DFT results

[PBE] PtCo (space group Pm-3m, cubic): magnetization M = 1.1 μB/atom [experiment: PtCo (L1_0, P4/mmm): saturation moment per atom = 0.95 μB (sample only partially ordered, neutron diffraction)]
[PBE] AlGa5In2N8 (space group P3m1, trigonal), +0.8% biaxial strain in the (0001) plane: strain perpendicular to the (0001) plane = -0.408 %
[r2SCAN] ZrAs (zirconium monoarsenide) (space group F-43m, cubic) (remark: doubtful: it includes the strain energy of another functional's geometry): E − E(P63/mmc) = 688.7 meV/atom
[SCAN] Al4Ir2Ru2Mo (space group P3m1, trigonal), -1.5% uniaxial strain along [0001]: calculated bandgap energy = 0.0 eV
[PBEsol] MoSTe, two-dimensional crystal (remark: doubtful): VBM depth below vacuum = 4.5 eV
[PBEsol] ZnMg (space group Pm-3m, cubic), at 5 GPa: average DOS within approximately ±0.2 eV of the Fermi level = 0.300 states/eV per atom, mean carrier speed at the Fermi energy = 12.71 10⁵ m/s
[RPBE] Ni2ZrHfSi4 (space group Pm, monoclinic): average DOS within approximately ±0.2 eV of the Fermi level = 0.271 states/eV per atom
[PBE0] zinc-blende GaN (space group F-43m): calculated minimum direct band gap = 3.632 eV [experiment: band gap = 3.28 eV (zinc blende, direct)]
[PBEsol] AlGa2InO6 (space group R3, rhombohedral), +3% uniaxial strain along [0001]: volume per atom = 10 Å^3/atom
[PBEsol+D3] Al2AsSb (space group P3m1, trigonal): formation energy from the elements = -0.2 eV per atom
[PBE+D3(BJ)] cinnabar (HgS) (space group P3221) (remark: without LO-TO splitting): highest-frequency Γ mode without LO–TO splitting = 316 cm^-1 [experiment: highest zone-centre phonon = 347.6 cm⁻¹ (cinnabar, powder, Raman spectroscopy)]
[SevenNet-l3i5 (machine-learned potential)] Ga2NP (space group P3m1), at 10 GPa: volume per atom = 15 Å^3/atom
[rev-vdW-DF2] AlB3N4 (space group Pm, monoclinic), +1% uniaxial strain along [100]: CBM effective mass = 0.71 m_e
[PET-OMAD-S (machine-learned potential)] CuAu-ordered Ga2PAs (space group P-4m2), -1% biaxial strain in the (100) plane: volume per atom = 21 Å^3/atom
[rev-vdW-DF2] HgPbS2 (space group R3m, rhombohedral): C13 = 26.68 GPa, C33 = 99.14 GPa, C44 = 4.27 GPa, Poisson's ratio from the Hill-averaged bulk and shear moduli = 0.395, polycrystalline longitudinal elastic wave velocity v_l = 2.663 km/s, v_t (polycrystal) = 1.111 km/s
[LDA] GeTi3O8 (space group P312, trigonal), -3% uniaxial strain along [0001] (remark: doubtful): direction-averaged hole mass m_h (harmonic mean) = 1.734 m_e
[PBEsol] SiO2 (space group Fd-3m): calculated bandgap energy = 5.5 eV [experiment: SiO2 (phase not stated): band gap = 9.0 eV (300 K)]
[PBEsol] Ti2ZrPb3O9 (space group Pm, monoclinic), +2.25% biaxial strain in the (001) plane: strain perpendicular to the (001) plane = -1.621 %
[LDA] MnCoAgSn (space group F-43m) (remark: without LO-TO splitting): highest-frequency Γ mode without LO–TO splitting = 198 cm^-1
[revPBE] ZrSiC2 (space group P63mc, hexagonal), -1% biaxial strain in the (0001) plane: CBM effective mass = 0.46 m_e
[PBE] AgInTe2 (space group P-421m, tetragonal): volume per atom = 30 Å^3/atom [experiment: AgInTe2 (I-42d): volume = 33.02 Å³/atom (diffraction)]
[PBE+U] FeMnZn2F10 (space group P21/c, monoclinic): magnetization M = 0.0 μB/atom
[SevenNet-l3i5 (machine-learned potential)] BN (boron nitride) (space group P63/mmc, hexagonal) (remark: doubtful: it includes the strain energy of another functional's geometry): formation energy from the elements = -1.3 eV per atom [experiment: formation enthalpy = -254.4 kJ/mol (hexagonal, 298 K)]
[LDA] WPtSe4 (space group P2/m, monoclinic): volume per atom = 21 Å^3/atom
[PBEsol] trigonal kalsilite (AlKSiO4), -2% biaxial strain in the (0001) plane (remark: without LO-TO splitting): highest-frequency Γ mode without LO–TO splitting = 1097 cm^-1
[GW (G0W0 from PBE)] rutile tin dioxide: calculated minimum direct band gap = 2.010 eV [experiment: band gap = 3.6 eV (bulk)]
[HSE06@PBE] ZnMgSe2 (space group R3m, rhombohedral), +0.75% biaxial strain in the (0001) plane: calculated minimum direct band gap = 2.712 eV
[PBEsol] Na2SrV4O12 (space group P4/nbm), -3% uniaxial strain along [110]: lattice parameter a = 10.44 Å, c lattice constant = 5.049 Å, ρ = 3.196 g/cm3, mean distance to the closest neighbouring atom = 1.806 Å, shortest V nearest-neighbour distance = 1.651 Å, distance from vanadium to the furthest atom in its first coordination sphere = 1.797 Å [experiment: unstrained Na2SrV4O12 (P4/nbm): a = 10.634, c = 4.962 Å (powder diffraction)]
[LDA (VWN)] PbSn2Si (space group Pmm2, orthorhombic), +1.5% biaxial strain in the (001) plane, other dimensions held (remark: doubtful): average DOS within approximately ±0.2 eV of the Fermi level = 0.164 states/eV per atom
[PBEsol] SnAgCu2 (space group Fm-3m, cubic), +3% shear strain between [110] and [001]: average DOS within approximately ±0.2 eV of the Fermi level = 0.215 states/eV per atom, mean carrier speed at the Fermi energy = 12.35 10⁵ m/s, total energy per atom referenced to zero strain = 2.640 meV/atom, shear component of the stress tensor = 1.847 GPa
[PBE] Sc2PbZrO6 (space group Pmn21), +4.5% uniaxial strain along [100] (remark: doubtful): CBM effective mass = 2.46 m_e
[PBEsol] SiSn (space group F-43m, cubic): calculated minimum direct band gap = 0.623 eV